Simulation summary

| Compound | Space group | System | Method | Remark | Result | measured |
|---|---|---|---|---|---|---|
| tetragonal TaCoAl2 | P4/mmm | - | PET-OMat-S (machine-learned potential) | - | arithmetic mean of the Voigt and Reuss shear moduli 78.09 GPa; Young's modulus (Voigt–Reuss–Hill average) 201.0 GPa; elastic stiffness c11 227.4 GPa; elastic stiffness c12 132.8 GPa; elastic stiffness c13 111.0 GPa; elastic stiffness c33 248.8 GPa | - |
| orthorhombic GeSe | - | - | rev-vdW-DF2 | - | arithmetic mean of the Voigt and Reuss shear moduli 18.52 GPa; Young's modulus (Voigt–Reuss–Hill average) 45.39 GPa; polycrystalline Poisson's ratio ν (Hill average) 0.225 | - |
| cubic CsMnF3 | Pm-3m | - | r2SCAN meta-GGA | - | arithmetic mean of the Voigt and Reuss shear moduli 33.36 GPa; Young's modulus (Voigt–Reuss–Hill average) 86.43 GPa; largest local magnetic moment (spin contribution) 4.594 μ_B; polycrystalline Poisson's ratio ν (Hill average) 0.295; aggregate compressional wave velocity VP 4.771 km s⁻¹; vt (polycrystal) 2.571 km s⁻¹ | ordered moment = 4.77 μB (for Mn, 10 K, neutron powder diffraction) |
| tetragonal Pd2Zn3 | P4/mmm | - | PET-OMat-S (machine-learned potential) | - | arithmetic mean of the Voigt and Reuss shear moduli 34.20 GPa; Young's modulus (Voigt–Reuss–Hill average) 93.28 GPa; elastic stiffness c11 159.4 GPa; elastic stiffness c12 82.23 GPa; elastic stiffness c13 107.8 GPa; elastic stiffness c33 118.2 GPa | - |
| trigonal Sc2AlN3 | P-3m1 | - | DFT (PBE) | - | arithmetic mean of the Voigt and Reuss shear moduli 144.0 GPa; Young's modulus (Voigt–Reuss–Hill average) 351.9 GPa; elastic stiffness c11 423.8 GPa; elastic stiffness c12 120.2 GPa; elastic stiffness c13 87.29 GPa | - |
| trigonal GeSSe | P3m1 | - | r2SCAN+rVV10 | - | arithmetic mean of the Voigt and Reuss shear moduli 24.36 GPa; Young's modulus (Voigt–Reuss–Hill average) 60.60 GPa; elastic stiffness c11 150.1 GPa; elastic stiffness c12 43.43 GPa; elastic stiffness c13 11.15 GPa | - |
| orthorhombic Co2PdNi | Cmmm | - | MACE-MPA-0 (machine-learned potential) | - | arithmetic mean of the Voigt and Reuss shear moduli 105.1 GPa; Young's modulus (Voigt–Reuss–Hill average) 267.1 GPa; polycrystalline Poisson's ratio ν (Hill average) 0.271; aggregate compressional wave velocity VP 5.905 km s⁻¹; vt (polycrystal) 3.309 km s⁻¹; θD^el 475.7 K | - |
| tetragonal Cs2GeBrI5 | I4mm | - | PET-OMAD-S (machine-learned potential) | - | arithmetic mean of the Voigt and Reuss shear moduli 4.38 GPa; Young's modulus (Voigt–Reuss–Hill average) 11.57 GPa; elastic stiffness c11 18.92 GPa; elastic stiffness c12 6.44 GPa; elastic stiffness c13 8.56 GPa; elastic stiffness c33 13.24 GPa | - |
| wurtzite SiGe | P63mc | - | DFT-LDA | - | arithmetic mean of the Voigt and Reuss shear moduli 58.18 GPa; Young's modulus (Voigt–Reuss–Hill average) 142.4 GPa; elastic stiffness c11 174.1 GPa; elastic stiffness c12 49.35 GPa; elastic stiffness c13 32.13 GPa | - |
| cubic SnO2 | Fd-3m | - | rigid-ion Morse (force field) | - | arithmetic mean of the Voigt and Reuss shear moduli 14.16 GPa; Young's modulus (Voigt–Reuss–Hill average) 40.02 GPa; elastic stiffness c11 85.96 GPa; elastic stiffness c12 71.72 GPa; elastic stiffness c44 22.39 GPa | SnO2 (P42/mnm): Young's modulus = 263 GPa (298 K); SnO2 (cassiterite (rutile structure), P42/mnm): shear modulus = 101.8 GPa (298 K, isotropic average) |
| wurtzite BeTe | P63mc | - | PBE+D2 | - | arithmetic mean of the Voigt and Reuss shear moduli 46.03 GPa; Young's modulus (Voigt–Reuss–Hill average) 112.4 GPa; elastic stiffness c11 133.2 GPa; elastic stiffness c12 40.18 GPa; elastic stiffness c13 25.42 GPa | - |
| In2GaAlO6 | P-6m2 | - | DFT (PBEsol) | - | arithmetic mean of the Voigt and Reuss shear moduli 83.28 GPa; Young's modulus (Voigt–Reuss–Hill average) 218.2 GPa; elastic stiffness c11 289.3 GPa; elastic stiffness c12 152.5 GPa; elastic stiffness c13 135.9 GPa | - |
| trigonal GaAl2As3 | P3m1 | - | GFN1-xTB (tight binding) | - | arithmetic mean of the Voigt and Reuss shear moduli 28.54 GPa; Young's modulus (Voigt–Reuss–Hill average) 74.44 GPa; polycrystalline Poisson's ratio ν (Hill average) 0.304; HV (empirical estimate) 4.309 GPa; aggregate compressional wave velocity VP 4.857 km s⁻¹; vt (polycrystal) 2.577 km s⁻¹ | - |
| cubic NiO | F-43m | - | DFT (PBE) | doubtful | arithmetic mean of the Voigt and Reuss shear moduli 22.15 GPa; Young's modulus (Voigt–Reuss–Hill average) 63.34 GPa; elastic stiffness c11 165.6 GPa; elastic stiffness c12 142.9 GPa; elastic stiffness c44 34.59 GPa | NiO (Fm-3m): shear modulus = 90.77 GPa (single crystal, 298 K), Young's modulus = 220 GPa (298 K, fully dense) |
| cubic PtAg2 | Fm-3m | - | DFT (PBE) | doubtful: differences from other cells or methods may come from unequal k-meshes, smearings or other settings | arithmetic mean of the Voigt and Reuss shear moduli 4.89 GPa; Young's modulus (Voigt–Reuss–Hill average) 14.43 GPa; elastic stiffness c11 97.88 GPa; elastic stiffness c12 89.71 GPa; elastic stiffness c44 5.52 GPa | - |
| hexagonal Ni3TlTe3 | P63/m | - | SevenNet-l3i5 (machine-learned potential) | - | arithmetic mean of the Voigt and Reuss shear moduli 8.25 GPa; Young's modulus (Voigt–Reuss–Hill average) 22.84 GPa; elastic stiffness c11 43.03 GPa; elastic stiffness c12 31.64 GPa; elastic stiffness c13 21.49 GPa; elastic stiffness c33 61.80 GPa | - |
| tetragonal TiTaCo3Al3 | P-4m2 | - | EAM (force field) | - | arithmetic mean of the Voigt and Reuss shear moduli 38.09 GPa; Young's modulus (Voigt–Reuss–Hill average) 105.0 GPa; elastic stiffness c11 159.7 GPa; elastic stiffness c12 138.2 GPa; elastic stiffness c13 134.0 GPa; elastic stiffness c33 169.2 GPa | - |
| trigonal SiSSe | P3m1 | keeping the GeSSe lattice | PBE+D3(BJ) | - | arithmetic mean of the Voigt and Reuss shear moduli 25.00 GPa; Young's modulus (Voigt–Reuss–Hill average) 58.34 GPa; elastic stiffness c11 123.1 GPa; elastic stiffness c12 26.96 GPa; elastic stiffness c13 4.77 GPa | - |
| Hf3Ti3N4 | R32 | - | PET-OMat-S (machine-learned potential) | - | arithmetic mean of the Voigt and Reuss shear moduli 115.3 GPa; Young's modulus (Voigt–Reuss–Hill average) 292.2 GPa; elastic stiffness c11 354.1 GPa; elastic stiffness c12 135.3 GPa; elastic stiffness c13 129.1 GPa; elastic stiffness c33 391.2 GPa | - |
| tetragonal RuAl2 | I4/mmm | - | vdW-DF-C09 | - | arithmetic mean of the Voigt and Reuss shear moduli 125.6 GPa; Young's modulus (Voigt–Reuss–Hill average) 303.8 GPa; elastic stiffness c11 293.7 GPa; elastic stiffness c12 114.7 GPa; elastic stiffness c13 115.9 GPa; elastic stiffness c33 288.4 GPa | - |
| L12 Pt3Sn | Pm-3m | - | PET-MAD-S 1.6 (machine-learned potential) | - | arithmetic mean of the Voigt and Reuss shear moduli 48.66 GPa; Young's modulus (Voigt–Reuss–Hill average) 133.8 GPa; elastic stiffness c11 217.9 GPa; elastic stiffness c12 157.1 GPa; elastic stiffness c44 66.70 GPa; polycrystalline Poisson's ratio ν (Hill average) 0.374 | - |
| NaCl-type ScAs | - | - | PET-OMat-S (machine-learned potential) | - | arithmetic mean of the Voigt and Reuss shear moduli 50.32 GPa; Young's modulus (Voigt–Reuss–Hill average) 125.6 GPa; elastic stiffness c11 187.8 GPa; elastic stiffness c12 30.75 GPa; elastic stiffness c44 37.07 GPa | - |
| tetragonal Mn3Co3Ni2N2 | P-4m2 | - | PET-OMat-S (machine-learned potential) | - | arithmetic mean of the Voigt and Reuss shear moduli 78.86 GPa; Young's modulus (Voigt–Reuss–Hill average) 190.7 GPa; elastic stiffness c11 270.7 GPa; elastic stiffness c12 58.88 GPa; elastic stiffness c13 32.96 GPa; elastic stiffness c33 204.8 GPa | - |
| trigonal Sb3AlB2P6 | P31m | - | PET-MAD-S 1.6 (machine-learned potential) | - | arithmetic mean of the Voigt and Reuss shear moduli 30.61 GPa; Young's modulus (Voigt–Reuss–Hill average) 74.28 GPa | - |
| hexagonal Mn3Ni3AsP2 | P-6 | - | SevenNet-l3i5 (machine-learned potential) | not the ground state | arithmetic mean of the Voigt and Reuss shear moduli 57.31 GPa; Young's modulus (Voigt–Reuss–Hill average) 153.9 GPa; elastic stiffness c11 237.9 GPa; elastic stiffness c12 128.2 GPa; elastic stiffness c13 128.3 GPa; elastic stiffness c33 220.4 GPa | - |
| beta-HgS | F-43m | - | Stillinger-Weber (force field) | - | arithmetic mean of the Voigt and Reuss shear moduli 24.21 GPa; Young's modulus (Voigt–Reuss–Hill average) 64.98 GPa; elastic stiffness c11 92.77 GPa; elastic stiffness c12 56.50 GPa; elastic stiffness c44 29.37 GPa; polycrystalline Poisson's ratio ν (Hill average) 0.342 | C11 = 81.3 GPa (β, 300 K), C12 = 62.2 GPa (cubic), C44 = 26.4 GPa (cubic) |
| trigonal GeTaCSn | P3m1 | - | SevenNet-l3i5 (machine-learned potential) | - | arithmetic mean of the Voigt and Reuss shear moduli 19.96 GPa; Young's modulus (Voigt–Reuss–Hill average) 55.95 GPa; elastic stiffness c11 111.1 GPa; elastic stiffness c12 81.66 GPa; elastic stiffness c13 77.56 GPa; elastic stiffness c33 167.5 GPa | - |
| hexagonal MoB2 | P63/mmc | - | MACE-MPA-0 (machine-learned potential) | - | arithmetic mean of the Voigt and Reuss shear moduli 140.4 GPa; Young's modulus (Voigt–Reuss–Hill average) 339.9 GPa; elastic stiffness c11 317.2 GPa; elastic stiffness c12 104.0 GPa; elastic stiffness c13 105.2 GPa; elastic stiffness c33 545.0 GPa | MoB2 (phase not stated): Young's modulus = 569 GPa |
| tetragonal CoPt3Si4 | I4mm | - | MACE-MPA-0 (machine-learned potential) | - | arithmetic mean of the Voigt and Reuss shear moduli 73.06 GPa; Young's modulus (Voigt–Reuss–Hill average) 195.7 GPa; elastic stiffness c11 296.0 GPa; elastic stiffness c12 130.8 GPa; elastic stiffness c13 146.9 GPa; elastic stiffness c33 415.2 GPa | - |
| Sc4RuZnGa2 | R-3m | - | PET-OMAD-S (machine-learned potential) | - | arithmetic mean of the Voigt and Reuss shear moduli 41.71 GPa; Young's modulus (Voigt–Reuss–Hill average) 109.3 GPa; elastic stiffness c11 169.0 GPa; elastic stiffness c12 66.53 GPa; elastic stiffness c13 48.50 GPa; elastic stiffness c33 196.0 GPa | - |
| ZnSiO3 | Pnma | - | MACE-MPA-0 (machine-learned potential) | - | arithmetic mean of the Voigt and Reuss shear moduli 127.8 GPa; Young's modulus (Voigt–Reuss–Hill average) 324.3 GPa; energy difference ΔE with respect to the Cm phase -24.09 meV per atom; polycrystalline Poisson's ratio ν (Hill average) 0.268; aggregate compressional wave velocity VP 8.597 km s⁻¹; vt (polycrystal) 4.837 km s⁻¹ | - |
| trigonal GeSi5 | P3m1 | - | DFT (PBE) | - | arithmetic mean of the Voigt and Reuss shear moduli 60.69 GPa; Young's modulus (Voigt–Reuss–Hill average) 146.8 GPa; elastic stiffness c11 172.5 GPa; elastic stiffness c12 44.57 GPa; elastic stiffness c13 35.36 GPa | - |